Experiment gives LaAlO3 (Pm-3m) a volume of 11.08 Å³/atom (diffraction). GGA-PBEsol gives lanthanum aluminum oxide [P3m1, trigonal] a volume per atom of 13 Å^3/atom.